rev-vdW-DF2 predicts that LaNiC2 (lanthanum nickel carbide) in Amm2, No. 38 has a formation enthalpy of -0.32 eV per atom.

r2SCAN+rVV10 predicts that hexagonal nickel monosulfide has a formation enthalpy of -0.51 eV per atom. As measured, NiS (P63/mmc) has a formation enthalpy of -92.8 kJ/mol (NiAs type, 298 K).

rVV10 gives NbPt3 in P2_1/m, No. 11 a formation enthalpy of -0.65 eV per atom.

LAK predicts that NdIr2 in Fd-3m has a formation enthalpy of -0.79 eV per atom. Experimentally, it has a formation enthalpy of -202.8 kJ/mol, or -0.7006 eV/atom (powder, direct synthesis calorimetry).